Simulation summary

According to r2SCAN+U, Na11Cu7O12 (space group Cm, no. 8) has a formation energy from the elements of -1.2 eV atom⁻¹. According to r2SCAN+U, Zn2Ni2O3(O2) (space group P63/mmc, no. 194) has a formation energy from the elements of -1.2 eV atom⁻¹. At the r²SCAN level, MnTe2 (space group P-3m1, no. 164) shows a formation energy from the elements of -0.4 eV atom⁻¹. Measurements on MnTe2 (Pa-3) find a formation enthalpy of -30 kcal/mol (298 K). According to r²SCAN, SrTa3Au (space group P4/nmm, no. 129) has a formation energy from the elements of 0.0 eV atom⁻¹. According to r2SCAN+rVV10, ZrBi2 (space group Pnnm) (no spin) has a formation energy from the elements of -0.4 eV atom⁻¹. At the r²SCAN level, Sr2Lu2O5 (space group P-3m1, no. 164) shows a formation energy from the elements of -3.3 eV atom⁻¹. According to r²SCAN, semi-Heusler MnCuSb has a formation energy from the elements of -0.1 eV atom⁻¹. At the r2SCAN+rVV10 level, InGaO2 (space group Amm2, no. 38) shows a formation energy from the elements of -1.7 eV atom⁻¹. At the r2SCAN+rVV10 level, Bi4O5S (space group C2/c) shows a formation energy from the elements of -1.2 eV atom⁻¹. According to r2SCAN+rVV10, PtCu2Al2 (space group I-42d, no. 122) has a formation energy from the elements of -0.1 eV atom⁻¹. At the r2SCAN+rVV10 level, GeSe2 (space group C2/m, no. 12) shows a formation energy from the elements of -0.3 eV atom⁻¹. In the lab, GeSe2 (P21/c) shows a formation enthalpy of -102 kJ/mol (by combustion calorimetry in fluorine). At the vdW-DF3-opt2 level, Ge2Sb2Te2Se3 (space group P3m1, no. 156) shows a formation energy from the elements of -0.2 eV atom⁻¹.